Calculated properties

Q: What does PBEsol give for a sheet of TiZrSe4?
A: The vacuum work function is 5.37 eV.

Task: estimate the mBJ result for GeSi2O6 [C2] (-0.5% (001) biaxial strain).
Answer: electron band mass 0.63 mₑ

Task: estimate the LAK result for yttrium tantalum oxide (YTaO4) [Cmmm].
Answer: cell volume per atom 13.5 Å³ per atom
As measured, YTaO4 (P2/c) has a volume of 12.22 Å³/atom (diffraction).

Q: What does PET-OMat-S (machine-learned potential) give for ordered In0.75Ga0.25N [Amm2]?
A: The cell volume per atom is 15.0 Å³ per atom.

Q: What does PET-OMat-S (machine-learned potential) give for an ultrathin sheet of indium sulfide (InS) (biaxially strained in plane by -1.5%)?
A: The ΔE vs. the undeformed cell is 3.558 meV atom⁻¹ and the mean in-plane stress (σxx + σyy)/2 (negative in compression) is -1.169 N/m.

Q: What does PBE give for ZnTlGaO4 [R3m] (+1% uniaxial strain along [11-20])?
A: The ΔE vs. the undeformed cell is 0.455 meV atom⁻¹ and the stress along the uniaxial loading direction (positive for tension) is 1.118 GPa.

Q: What does PBEsol give for niobium vanadium oxide (NbVO5) [Cm]?
A: The hole conductivity effective mass (directional harmonic mean) is 2.048 mₑ.

Q: What does r2SCAN give for an ultrathin sheet of Bi2TeI2?
A: The vacuum work function is 4.55 eV.

Task: estimate the CHGNet 0.3.0 (machine-learned potential) result for double perovskite MgPb2TeO6 [Fm-3m] (+0.5% (001) biaxial strain).
Answer: cell volume per atom 13.2 Å³ per atom
When unstrained MgPb2TeO6 (Fm-3m) is measured, the volume is 12.72 Å³/atom (diffraction).

Q: What does LDA give for Cd3Al2SnO8 [Cm] (remark: doubtful: it includes the strain energy of another functional's geometry)?
A: The formation energy is -2.16 eV atom⁻¹.

Q: What does PBEsol give for alpha′-NaV2O5 (at a pressure of 6 GPa)?
A: The highest spin moment of any atom is 0.074 μ_B.

Q: What does r2SCAN give for lanthanum yttrium oxide (La4Y2O9) [R3]?
A: The elastic stiffness coefficient c33 is 143.6 GPa, the elastic stiffness coefficient c44 is 64.99 GPa, the Voigt-Reuss-Hill Poisson ratio ν_VRH is 0.366, the polycrystalline longitudinal sound velocity is 5.310 km s⁻¹, the isotropic aggregate VS is 2.443 km s⁻¹ and the elastic-constant Debye temperature TD is 328.8 K.

Task: estimate the r2SCAN result for copper manganese nitride (Cu2MnN2) [P-3m1].
Answer: formation energy 0.09 eV atom⁻¹

Q: What does r2SCAN+D3(BJ) give for ordered Hf0.8Zr0.2Se2 [P-3m1] (-0.8% (0001) biaxial strain)?
A: The perpendicular strain ε⊥ along the (0001) normal is 0.353 %.

Q: What does GLLB-SC give for gallium titanium tantalum oxide (GaTiTaO6) [P42nm] (at a pressure of 7.5 GPa)?
A: The hole conductivity effective mass (directional harmonic mean) is 1.987 mₑ.

Task: estimate the PET-OMat-S (machine-learned potential) result for corundum-type V2O3 (-2% [1-100] uniaxial strain).
Answer: ΔE vs. the undeformed cell 2.341 meV atom⁻¹ and stress along the uniaxial loading direction (positive for tension) -3.556 GPa

Q: What does PBEsol give for FeSiAs [F-43m]?
A: The density of states within about 0.2 eV of the Fermi energy is 0.718 states/eV per atom and the ⟨vF⟩ is 3.724 10⁵ m/s.

Q: What does PBE+D3(BJ) give for copper zinc aluminum antimonide (CuZnAlSb2) [Pmmm]?
A: The formation energy is 0.26 eV atom⁻¹.

Task: estimate the PBEsol result for the La-Sc-In compound LaScIn6 [P4/mmm].
Answer: formation energy -0.45 eV atom⁻¹

Q: What does PBEsol give for BeCd3S2Se2 [P3m1]?
A: The calculated minimum direct band gap is 0.843 eV.

Task: estimate the revPBE result for V2AuGa [P4/mmm] (remark: doubtful).
Answer: cell volume per atom 15.0 Å³ per atom

Q: What does PBE give for hafnium molybdenum nitride (HfMoN2) [P-6m2]?
A: The formation energy is -0.91 eV atom⁻¹.

Task: estimate the r2SCAN result for NbGeO4 [I-4m2].
Answer: density of states within about 0.2 eV of the Fermi energy 0.402 states/eV per atom

Task: estimate the SevenNet-0 (machine-learned potential) result for scandium indium oxide (ScInO3) [Pm-3m].
Answer: G_VRH 23.79 GPa, VRH Young's modulus 67.08 GPa, elastic stiffness coefficient c11 243.7 GPa, elastic stiffness coefficient c12 64.74 GPa, elastic stiffness coefficient c44 5.35 GPa and Voigt-Reuss-Hill Poisson ratio ν_VRH 0.410